First-principles data

Eu<sub>2</sub>AgSi<sub>3</sub> [Fddd] / PBE+U / atomic volume: 23.3 Å3/atom; vs lab value: volume 22.85 Å³/atom (diffraction)